Computed values

In the lab, LaAgTiO4 (P4/nmm) at ambient pressure shows a volume of 13.31 Å³/atom (diffraction). LaAgTiO₄ [P4/nmm, No. 129] (at 9 GPa) was studied in PBEsol, where its volume per atom equals 12.2 Å3/atom.
Experiment gives Pt (fcc, Fm-3m) a bulk modulus of 276 GPa. hcp Pt [P63/mmc] was studied in EAM (force field), where its bulk modulus B_0 equals 274 GPa.
Within LDA, SiZr3O8 [P-4m2] is found to have a calculated E_gap of 1.71 eV.
C₅H₈N₄O₄ [Cc, No. 9] (at 6 GPa) was studied in DSH, where its calculated lowest direct bandgap equals 6.597 eV.
In experiments on unstrained Ba2Si3O8 (P21/c), the static permittivity is 8.2 (polycrystal, 98.6% dense, Hakki-Coleman resonator). Ba₂Si₃O₈ [P2₁, No. 4] (+1.5% biaxial strain in the (001) plane) was studied in PBEsol, where its static relative permittivity equals 10.3.
In3PAsSb [P3m1] was studied in PBEsol+D3(BJ) (remark: doubtful: it includes the strain energy of another functional's geometry), where its E_f equals -0.04 eV per atom.
Within PBEsol+SOC, MoZrN₂ [P-6m2, No. 187] (remark: doubtful) is found to have an average electron speed at the Fermi level of 2.561 10⁵ m/s.
NbMo₂Pt₂Si₆ [Cm, No. 8] was studied in HSE06, where its calculated E_gap equals 0.00 eV.
Within r2SCAN, Ru₃Al₂B₂ [Cmmm, No. 65] is found to have a lattice parameter a of 3.025 Å, a lattice parameter b of 17.65 Å, a unit cell dimension c of 2.917 Å, a volumetric mass density of 8.080 g/cc and an average distance from each atom to its closest neighbor of 2.242 Å.
Within PBEsol+DMFT, Li₄FeAs₂ [Immm, No. 71] is found to have a largest screened d-shell local moment in the paramagnetic phase of 3.913 μB and a maximum equal-time d-shell moment of 3.962 μB.
Ti₃MoAl₂ [P-3m1, No. 164] (-0.75% uniaxial strain along [0001]) was studied in r²SCAN+rVV10 (remark: doubtful: the average over energy may be far from the value at the Fermi level itself, and can even change the other way), where its DOS within ~0.2 eV of E_F equals 0.395 states/eV per atom.
W₃Co₂Al₃ [P-62m, No. 189] (-2.4% biaxial strain in the (11-20) plane) was studied in r²SCAN+SOC, where its volume per atom equals 14.1 Å3/atom.
HgBr [I4/mmm] was studied in HSEsol, where its calculated E_gap equals 3.03 eV.
Within r2SCAN, Pb5Sn2Te7 [Immm] (Immm order with 29% unlike pairs) is found to have a volumetric mass density of 7.517 g/cc, an average distance from each atom to its closest neighbor of 3.222 Å, a lattice parameter a of 4.587 Å, a lattice parameter b of 6.490 Å and a unit cell dimension c of 32.15 Å.
B20 NiSi [P213] (+1.5% shear strain between [001] and [110]) was studied in OFR2, where its DOS within ~0.2 eV of E_F equals 0.329 states/eV per atom.
Ag₂UO₄ [Cmmm, No. 65] was studied in r2SCAN, where its volumetric mass density equals 7.416 g/cc, its average distance from each atom to its closest neighbor equals 2.166 Å, its unit cell dimension c equals 3.468 Å and its average distance from the Ag site to its 6 nearest neighbors equals 2.534 Å.
Within LDA, ThSi2-type YSi2 [I41/amd] is found to have a DOS within ~0.2 eV of E_F of 0.436 states/eV per atom.
Within MS-PBEl, VGe₂ [P6₂22, No. 180] is found to have a calculated E_gap of 0.00 eV.
Within AM05, WCrOs [Imma] (remark: doubtful: it includes the strain energy of another functional's geometry) is found to have an E_f of 0.11 eV per atom.
Measurements on CrPt3 (Pm-3m) find a volume of 14.52 Å³/atom (diffraction). Within r2SCAN, CrPt₃ [I4/mmm, No. 139] (spins parallel) is found to have a volume per atom of 14.9 Å3/atom.
RuAgCo₂Al₄ [I4/mmm, No. 139] was studied in BEEF-vdW, where its bulk modulus B_0 equals 159 GPa.
NaLi₅S₆ [R32, No. 155] was studied in SevenNet-0 (machine-learned potential), where its volume per atom equals 17.5 Å3/atom.
Hf₉Pd₁₁ [I4/m, No. 87] was studied in BEEF-vdW, where its calculated E_gap equals 0.00 eV.
Within r²SCAN0, Cs2SnO2 [P-1] is found to have a calculated lowest direct bandgap of 3.181 eV.
In experiments on CuAl (C2/m), the formation enthalpy is -9.8 kcal/mol (298 K). Within N12, CuAl [R-3m] is found to have an E_f of -0.10 eV per atom.
Within GW (G₀W₀@PBEsol), Sr₂OTe [P4/nmm, No. 129] (at 2 GPa) is found to have an absorption edge at α = 10 μm⁻¹ of 4.188 eV, a 589 nm reflectivity of 14.53 %, an index of refraction n for 589 nm light of 2.232, an extinction coefficient at 589 nm of 0.000, an index of refraction n for 193 nm light of 2.395 and an extinction coefficient at 193 nm of 1.290.
Measurements on unstrained Si (phase not stated) find a hole mass of 0.16 m_e (smallest effective mass). Si [C2/m, No. 12] (+1.2% biaxial strain in the (010) plane) was studied in LDA, where its harmonic average of the effective mass of holes over crystal directions equals 0.245 mₑ, its E_strained − E_unstrained equals 3.589 meV/atom and its half-trace of the in-plane stress tensor (compression negative) equals 2.329 GPa.
Rh₂CuAl₄ [R-3m, No. 166] was studied in PBEsol, where its E_f equals -0.70 eV per atom.
Within r2SCAN, Fe7Pd2 [P-3m1] is found to have a DOS within ~0.2 eV of E_F of 0.561 states/eV per atom, a degree of spin polarisation around E_F of -57.16 % and a highest spin magnetic moment among all atomic sites of 3.176 μB.
MgIn2S4 [I422] (at 4 GPa) was studied in PBEsol, where its median photon energy of the optical transitions equals 4.654 eV.
Within LDA, CePdSi [P63/mmc] (remark: doubtful: it includes the strain energy of another functional's geometry) is found to have an E_f of -0.83 eV per atom.
Within PBEsol, In₄BiS₃ [I4/mmm, No. 139] (at 6 GPa) is found to have a DOS within ~0.2 eV of E_F of 0.342 states/eV per atom.